Crystal  Symmetry  Case  Functional  Remark  Result  experiment
Zr4Hf2CN5  Pmmm, #47  As at the N position (site 1 of 3), 1 in 20  r2SCAN  -  density of states within about 0.4 eV of the Fermi level 0.305 states/eV per atom  -
indium monoarsenide (InAs)  P4_2/mnm, #136  (001) facet, 8.6 Å film  r2SCAN  -  ionization potential 5.30 eV  InAs (F-43m): ionisation energy = 5.31 eV (photothreshold)
Yb5Ag3  Fmmm  Ca substituting for Yb (9-fold site), 1 in 20  PBEsol  doubtful  substitution energy 0.04 eV  -
Mo3W3Ta2  Pmm2, #25  neutral Ta monovacancy (next to 4 Mo, 4 Ta and 6 W), 32-atom cell, from the pure elements  HSE06  doubtful: it includes the strain energy of another functional's geometry  formation energy 5.07 eV  -
Ga4CuAg  P4/mmm, #123  Pb at the Ag position, 1 in 4  HSE06  -  density of states within about 0.4 eV of the Fermi level 0.256 states/eV per atom  -
ZrRb2ClBr5  I4mm, #107  neutral Cl monovacancy, 36-atom cell  r2SCAN  -  mean outward shift of the defect site's first shell of neighbours 0.313 Å; largest shift of a host atom 0.313 Å  -
GaFe6Mn  P-6m2, #187  Au at the Fe position (site 2 of 2), 1 in 18  HSE06  doubtful: it includes the strain energy of another functional's geometry  substitution energy -1.71 eV  -
Al5GaFe4  P4/mmm, #123  (110) facet, 6.2 Å film  HSE06  -  density of states within about 0.2 eV of the Fermi level 0.232 states/eV per atom; spin polarisation near the Fermi level 8.03 %; largest spin moment on one atom 2.787 μB  -
CuK6Si2O8  P-1, #2  P at the O position (site 4 of 4), 1 in 16  SevenNet-0+D3(BJ) (machine-learned potential)  -  substitution energy 4.91 eV  -
FrAsH  C2/m, #12  (010) facet, 11.5 Å film  HSE06  -  computed smallest direct gap 0.628 eV  -
RuMoWV  F-43m, #216  -  rSCAN  -  density of states within about 0.4 eV of the Fermi level 0.959 states/eV per atom  -
NbBC  P-6m2, #187  -  r2SCAN  -  formation energy -0.24 eV/atom  -
CsCl-type ruthenium monosilicide  -  Sb at the Ru position, 1 in 16  HSE06  -  density of states within about 0.4 eV of the Fermi level 0.198 states/eV per atom  -
Sn2Mg2GeO8  C2/m, #12  neutral O monovacancy (next to 3 Mg and 1 Sn), 26-atom cell  WC  -  computed widest gap near the Fermi level 1.648 eV; computed gap between filled and empty levels 1.648 eV  -
strontium yttrium tantalate (Sr2YTaO6)  P2_1/c, #14  (010) facet, 8.8 Å film  r2SCAN  -  computed smallest direct gap 4.000 eV  bulk Sr2YTaO6 (P21/c): optical gap = 4.7 eV (at room temperature, from the onset of optical absorption)
monoclinic lead(II) selenate  -  (001) facet, 10.5 Å film  HISS+SOC  -  computed smallest direct gap 5.449 eV  bulk PbSeO4 (P21/c): band gap = 4.3 eV (powder, diffuse reflectance)